Task: estimate the PBEsol result for cubic BP (under 2 GPa pressure).
Answer: electron effective mass 0.31 m₀
In the lab, BP (zincblende, F-43m) at ambient pressure shows an electron mass of 0.67 m_e (300 K).

Q: What does r²SCAN give for B1 LiCl (under 6 GPa pressure)?
A: The electron effective mass is 0.41 m₀.

Task: estimate the PBEsol result for ordered Sc0.5Al0.5N (P-4m2, tetragonal) (cell parameters taken from GaAlN2).
Answer: electron effective mass 0.56 m₀

Task: estimate the r²SCAN result for Ti2CN (P-6m2).
Answer: ΔHf -1.4 eV per atom

Task: estimate the BLYP result for TaWC2 (P-6m2, hexagonal).
Answer: density of states within about 0.2 eV of the Fermi energy 0.451 states/eV per atom

Task: estimate the MACE-MPA-0 (machine-learned potential) result for NiAs-type ScTe (P63/mmc, hexagonal) (under uniaxial strain of +1.2% in the [0001] direction) (remark: without LO-TO splitting).
Answer: top zone-centre optical mode 178 cm⁻¹

Q: What does PBE give for ordered Hf0.25Zr0.75N (Pm-3m, cubic) (remark: doubtful: it includes the strain energy of another functional's geometry)?
A: The energy of mixing ΔE_mix (reference states: ZrN and HfN, both in space group Fm-3m) is -7.729 meV/atom.

Task: estimate the PBEsol result for TiW2 (P-3m1, trigonal).
Answer: elastic stiffness c13 184.8 GPa, elastic stiffness c33 356.4 GPa, elastic stiffness c44 94.72 GPa, orientationally averaged unscreened plasma frequency 6.081 eV, ħω_p,ab 6.186 eV and c-axis unscreened plasma energy 5.866 eV

Task: estimate the PBEsol result for TaTiMoP3 (P3m1, trigonal).
Answer: bulk modulus B 193 GPa

Task: estimate the PBEsol result for ordered K1.75Li0.25S (P-43m, cubic).
Answer: direction-averaged optical dielectric constant 3.268, orientationally averaged refractive index in the long-wavelength limit 1.808 and optical anisotropy Δn (ne − no) 0.000

Task: estimate the B3LYP result for zinc blende CuBr.
Answer: theoretical min. direct gap 1.876 eV
As measured, it has a band gap of 2.99 eV (zincblende).

Q: What does EAM (force field) give for hcp Ag (P63/mmc) (+0.5% biaxial strain in the (0001) plane)?
A: The lowest ω_opt(Γ) (< 0 if imaginary) is 79.28 cm⁻¹.

Task: estimate the WC result for w-BN (P63mc, hexagonal).
Answer: theoretical min. direct gap 8.407 eV
As measured, BN (hexagonal (layered), P63/mmc) has a smallest direct gap of 6.42 eV (film, 300 K, photocurrent excitation spectroscopy).

Task: estimate the r²SCAN result for AlB2-type YB2 ((0001) plane strained biaxially by -3.6%, remaining dimensions unchanged).
Answer: theoretical bandgap 0.0 eV
Measurements on unstrained YB2 (P6/mmm) find a band gap of 0 eV (metallic, no gap).

Task: estimate the PBE result for TiTaAl2 (P4/mmm, tetragonal).
Answer: density of states within about 0.2 eV of the Fermi energy 0.679 states/eV per atom and mean Fermi speed 4.036 10⁵ m/s

Task: estimate the PBE result for wurtzite MgSe (P63mc, hexagonal) ((0001) biaxial strain, ε = -1%).
Answer: volume per atom 27 Å3/atom

Task: estimate the r²SCAN result for Mg2Zn (Fm-3m, cubic).
Answer: electrical resistivity at 300 K 6 micro-ohm cm

Q: What does LDA give for Sc3InB (Pm-3m, cubic) (cell parameters taken from Sc3InN)?
A: The density of states within about 0.2 eV of the Fermi energy is 0.900 states/eV per atom.

Q: What does PBEsol give for A15 V3Sn?
A: The ΔHf is -0.1 eV per atom.
Experimentally, V3Sn (Pm-3n) has a formation enthalpy of -66.9 kJ/mol (cubic, 298 K).

Task: estimate the PBEsol result for fluorite CaF2 ((001) biaxial strain, ε = -2%).
Answer: crystal density 3.341 g/cm³, ⟨dNN⟩ 2.328 angstrom, shortest F nearest-neighbour distance 2.328 angstrom, distance from F to its farthest first-shell neighbor 2.328 angstrom and ε⊥ (normal to the (001) plane) 1.196 %
When unstrained CaF2 (CaF2 type, Fm-3m) is measured, the density is 3.18 g/cm³.

Task: estimate the PBEsol result for LiMg (P-6m2) (on the lattice of LiPt) (remark: without LO-TO splitting).
Answer: top zone-centre optical mode 567 cm⁻¹

Q: What does PBEsol give for antifluorite Li2Te?
A: The polycrystalline shear modulus in the Voigt-Reuss-Hill approximation is 18.83 GPa, the polycrystalline Young's modulus (Hill) is 45.90 GPa, the elastic stiffness c11 is 48.15 GPa, the elastic stiffness c12 is 16.77 GPa and the elastic stiffness c44 is 21.26 GPa.

Task: estimate the PBE0 result for AlBNAs (R3m) (+1.6% biaxial strain in the (10-10) plane).
Answer: theoretical bandgap 1.6 eV

Q: What does PET-OMat-S (machine-learned potential) give for cubic AlAs (under 0.5 GPa pressure)?
A: The volume per atom is 23 Å3/atom.
In experiments on AlAs (F-43m) at ambient pressure, the volume is 22.67 Å³/atom (diffraction).